DFT results

| formula | symmetry | case | functional | remark | result | expt. |
|---|---|---|---|---|---|---|
| VSiC2 | P3m1 | - | RPBE | doubtful: it includes the strain energy of another functional's geometry | ΔE_f 0.09 eV/atom | - |
| Zn2SeTe | R3m, rhombohedral | - | HSE06@PBE | - | calculated lowest direct bandgap 1.414 eV | ZnSe0.5Te0.5 (alloy, F-43m): band gap 2.3 eV |
| AuSbPBr | P3m1, trigonal | at a pressure of 2 GPa | PET-MAD-S 1.6 (machine-learned potential) | - | cell volume per atom 22.1 Å3/atom | - |
| YAlO3 | R-3c, rhombohedral | +1% biaxial strain parallel to (0001) | PET-MAD-S 1.6 (machine-learned potential) | - | cell volume per atom 10.3 Å3/atom | unstrained YAlO3 (P63/mmc): volume 12.34 Å³/atom (diffraction) |
| Ti3Sn | Pm-3m, cubic | -0.75% strain applied along the [001] axis | PBE | - | theoretical density 6.038 g cm⁻³; ⟨d_NN⟩ 2.938 Å; distance from titanium to the closest atom in its first coordination shell 2.938 Å; longest Ti bond length in the first coordination shell 2.954 Å; average lateral strain 0.344 % | unstrained Ti3Sn (P63/mmc): density 6 g/cm³ |
| Li2TaNbO6 | R3, rhombohedral | (0001) in-plane biaxial strain of +2.4%, no out-of-plane cell relaxation | LAK | - | harmonic mean of the directional hole effective masses 2.180 m0; strain energy E_s 8.222 meV atom⁻¹; average in-plane stress (tensile positive) 5.694 GPa | - |
| MgCdTe2 | P3m1 | - | LDA | - | calculated lowest direct bandgap 1.288 eV | - |
| L12 Fe3Pt | - | - | PBE | - | magnetization M 2.02 Bohr magnetons per atom | saturation moment per atom 2.2 μB (Cu3Au (L1_2) type, ordered, extrapolated to 0 K, magnetization) |
| LiAgMgTe2 | C2/m, monoclinic | - | PBE | - | DOS near E_F (about ±0.2 eV) 0.290 states/eV per atom | - |
| Pb2TeS | R-3m, rhombohedral | (0001) in-plane biaxial strain of +3%, no out-of-plane cell relaxation | PBE0 | - | calculated E_gap 1.73 eV | - |
| HfTi4N5 | I4/m | - | PET-OMat-S (machine-learned potential) | - | second-order elastic constant C44 127.7 GPa | - |
| PbZnSb4O12 | P-31m, trigonal | - | AM05 | - | calculated lowest direct bandgap 2.240 eV | - |
| cubic perovskite PbTiO3 | - | - | PBEsol | - | cell volume per atom 12.0 Å3/atom | PbTiO3 (P4mm): volume 12.63 Å³/atom (diffraction) |
| Pb3HfNb2O9 | Cmmm, orthorhombic | - | PBEsol | - | ΔE_f -2.27 eV/atom | - |
| Heusler TiCo2Sn | - | - | LDA | - | ⟨v_F⟩ 1.924 10⁵ m/s; largest atomic spin magnetic moment 0.763 Bohr magnetons | ordered moment 1.03 μB (for Co, Moment per Co) |
| Pb2GeSn | P3m1, trigonal | - | PBE | - | ΔE_f 0.25 eV/atom | - |